Computed values

WSO6 (P4mm) was studied in PBE+U, where its computed smallest direct gap equals 1.364 eV.

Within HSE, scheelite-type yttrium orthoarsenate (I4$_{1}$/a) is found to have a computed smallest direct gap of 5.800 eV.

LiNbO3 (Pnma) was studied in HSE06@PBE, where its computed smallest direct gap equals 4.150 eV. Experiment gives LiNbO3 (R3c) a smallest direct gap of 4.12 eV (optical absorption).

Within DFT-LDA, Al$_{3}$P$_{2}$As (P3m1) (+2.25% shear strain between [11-20] and [1-100]) is found to have a computed smallest direct gap of 2.309 eV.

chalcopyrite CuAlSe2 (I-42d) (+3% biaxial strain in the (001) plane, other dimensions held) was studied in GGA-PBE, where its computed smallest direct gap equals 0.574 eV. Experiment gives unstrained CuAlSe2 (I-42d) a band gap of 2.7 eV.

Within HSEsol, PtSe (P4$_{2}$/mmc) is found to have a computed smallest direct gap of 1.156 eV.

ordered Cs$_{0.75}$Rb$_{0.25}$Cl$_{0.25}$I$_{0.75}$ (R-3m) (-1% biaxial strain in the (10-10) plane) was studied in HSE06@PBE, where its computed smallest direct gap equals 4.710 eV.

LaAlTa$_{2}$O$_{8}$ (C2) was studied in GGA-PBEsol, where its computed smallest direct gap equals 3.497 eV.

Within GGA-PBE, Rb2BrI (P4/mmm) (on the lattice of Cs2BrI) is found to have a computed smallest direct gap of 3.152 eV.

Ag$_{2}$PbGeSe$_{4}$ (I-4) was studied in HSE, where its computed smallest direct gap equals 1.546 eV.

Within HSEsol, W2MoSi6 (C222) (+2.4% uniaxial strain along [100]) is found to have a computed smallest direct gap of 0.921 eV.

Within PBEsol0, ordered Mg$_{0.25}$Zn$_{0.75}$O (P3m1) (+4.5% uniaxial strain along [0001]) is found to have a computed smallest direct gap of 3.399 eV. When Mg0.25Zn0.75O (alloy, P63mc) is measured, the band gap is 3.83 eV (film, optical absorption).

Within PBE0, ordered PbZr$_{0.5}$Ti$_{0.5}$O$_{3}$ (P4/mmm) is found to have a computed smallest direct gap of 3.557 eV.

Within GGA-PBE, K$_{2}$PdAs$_{2}$ (Cmcm) is found to have a computed smallest direct gap of 0.631 eV.

B$_{3}$N$_{2}$P (Imm2) (-1.6% uniaxial strain along [100]) was studied in DFT-LDA, where its computed smallest direct gap equals 0.246 eV.

Within HSE06@PBE, ZrGeTe4 (Cmc21) is found to have a computed smallest direct gap of 0.787 eV.

Within r²SCAN, a 2D form of ordered W$_{0.5}$Mo$_{0.5}$S$_{1.5}$Te$_{0.5}$ is found to have a computed smallest direct gap of 1.685 eV.

GaAl$_{2}$PAs$_{2}$ (P3m1) (+1.5% uniaxial strain along [0001], other dimensions held) was studied in DFT-LDA, where its computed smallest direct gap equals 0.989 eV.

Within GGA-PBEsol, marcasite-type OsAs$_{2}$ is found to have a computed smallest direct gap of 0.913 eV.

Within HSE, ordered Mo$_{0.5}$W$_{0.5}$Se$_{1.75}$Te$_{0.25}$ (P3m1) is found to have a computed smallest direct gap of 1.299 eV.

Within GGA-PBEsol, ordered Sn$_{0.125}$Ge$_{0.125}$Si$_{0.75}$ (P-42m) (remark: doubtful: the gap is so narrow that the bands may be crossed or inverted) is found to have a computed smallest direct gap of 0.020 eV.

Within HSE06@PBE, ordered Cd$_{0.5}$Hg$_{0.5}$S (R3m) (-2.4% biaxial strain in the (0001) plane) is found to have a computed smallest direct gap of 1.020 eV.

Sn2PtS3Se3 (Cm) (+2.4% biaxial strain in the (001) plane, other dimensions held) was studied in HSE06@PBE, where its computed smallest direct gap equals 1.733 eV.

monoclinic digallium trisulfide was studied in r²SCAN, where its computed smallest direct gap equals 2.517 eV. In the lab, it shows a band gap of 3.05 eV (monoclinic, single crystal, 300 K, thermoreflectance).